- HLiO4SiZn [P21, #4]: r2SCAN+D4 shear modulus 29 GPa, Young's modulus 80 GPa
- Ba5La3Sb6 [Pc, #7]: r2SCAN+rVV10 shear modulus 22 GPa, Young's modulus 55 GPa
- CuMo2O7 [P-1, #2]: r2SCAN+U shear modulus 25 GPa, Young's modulus 65 GPa
- Sc5Zr3N8 [R-3m]: r2SCAN+rVV10 shear modulus 179 GPa, Young's modulus 428 GPa
- LuO(OH) [Amm2]: r2SCAN meta-GGA shear modulus 61 GPa, Young's modulus 157 GPa
- Ag8Li2Mg5Pb5S20 [I-4, #82]: r2SCAN meta-GGA shear modulus 31 GPa, Young's modulus 80 GPa
- NaBeAs [P4/nmm]: r2SCAN meta-GGA shear modulus 35 GPa, Young's modulus 85 GPa
- ZrTaO3F3 [Pnma]: r2SCAN meta-GGA shear modulus 59 GPa, Young's modulus 150 GPa
- NdPtSb [F-43m, #216]: r2SCAN meta-GGA shear modulus 42 GPa, Young's modulus 112 GPa
- ordered GeTe0.75Se0.25 [R3m, #160]: r2SCAN+rVV10 shear modulus 26 GPa, Young's modulus 64 GPa
- YTaO4 [I41/amd]: r2SCAN meta-GGA shear modulus 45 GPa, Young's modulus 122 GPa; vs lab value: YTaO4 (P2/c): Young's modulus 182 GPa (film, nanoindentation)
- C2Co3Fe [Pm, #6]: r2SCAN meta-GGA shear modulus 101 GPa, Young's modulus 265 GPa
- CsTiCl3 [Pm-3m]: r2SCAN+U shear modulus 21 GPa, Young's modulus 52 GPa
- Co2Ge3O12Sb [Cmm2, #35]: r2SCAN+U shear modulus 129 GPa, Young's modulus 327 GPa
- Co2Ir3 [P63/mmc, #194]: r2SCAN meta-GGA shear modulus 177 GPa, Young's modulus 443 GPa
- CGaMn2 MAX phase [P63/mmc, #194]: r2SCAN meta-GGA shear modulus 97 GPa, Young's modulus 243 GPa
- Hf9N16Si8 [P-31m, #162]: r2SCAN meta-GGA shear modulus 93 GPa, Young's modulus 236 GPa
- Ba2NNb2O5 [Cmcm, #63]: r2SCAN meta-GGA shear modulus 72 GPa, Young's modulus 184 GPa
- N8Sc4Ti3W [R-3m, #166]: DFT (PBEsol) shear modulus 184 GPa, Young's modulus 450 GPa
- La2CoScO6 [P21/c]: r2SCAN meta-GGA shear modulus 92 GPa, Young's modulus 235 GPa
- CrZr15O7N17 [P1]: r2SCAN meta-GGA shear modulus 91 GPa, Young's modulus 234 GPa
- PSb7 [R3m, #160]: r2SCAN+D4 shear modulus 24 GPa, Young's modulus 59 GPa
- HHoI2 [P63/mmc, #194]: r2SCAN+rVV10 shear modulus 17 GPa, Young's modulus 42 GPa
- Hf2N2Te [P-3m1, #164]: r2SCAN meta-GGA shear modulus 79 GPa, Young's modulus 201 GPa